- cementite-type PPd3, +1.6% uniaxial strain along [010]: PET-OMAD-S (machine-learned potential) volume per atom 14.3 Å^3/atom; vs expt.: unstrained PPd3 (Pnma): volume = 14.35 Å³/atom (diffraction)
- Hf4O10Ti (C2/m), on the lattice of Hf4ZrO10: GGA-PBE (remark: doubtful) average electron effective mass 2.83 m_e
- FeNi5 (P-3m1), at 8 GPa: r²SCAN net spin moment 1.05 μB/atom
- ferruccite (NaBF4) (Cmcm): r²SCAN+D3(BJ) calculated band gap E_g 8.96 eV
- KLaTi2O6 (P4/mmm): LDA (remark: doubtful) directionally averaged hole effective mass (harmonic mean) 1.164 m_e
- CdO6Sn2Zn (R3): vdW-DF-C09 (remark: doubtful: it includes the strain energy of another functional's geometry) ΔE_f -1.60 eV atom⁻¹
- GeO8Si3 (C2/m), +1.5% biaxial strain in the (010) plane: rigid-ion Morse (force field) volume per atom 8.8 Å^3/atom
- CsK2V8O17 (Cm): PBE+U lattice constant a 16.02 angstrom, unit-cell parameter b 3.936 angstrom, cell length c 11.98 angstrom, ∠(a, c) of the conventional cell 95.70 degrees
- BiBr2CrS2 (Pmm2), +1.2% uniaxial strain along [010]: vdW-DF2 calculated band gap E_g 0.00 eV
- S8Sn3Ti (R-3m): GGA-PBEsol lattice constant a 7.314 angstrom, cell length c 17.22 angstrom, density 4.124 g/cm³, average distance from each atom to its closest neighbor 2.497 angstrom, shortest Ti nearest-neighbour distance 2.449 angstrom, longest Ti–X distance (X = first-shell neighbor) 2.449 angstrom
- B2 LaMg: PET-MAD-S 1.6 (machine-learned potential) v_L (polycrystal) 3.584 km/s, speed of sound (shear waves, polycrystal) 1.951 km/s, θ_D from elastic constants 205.0 K
- C3O8Sn (C2): HSE calculated lowest direct bandgap 4.861 eV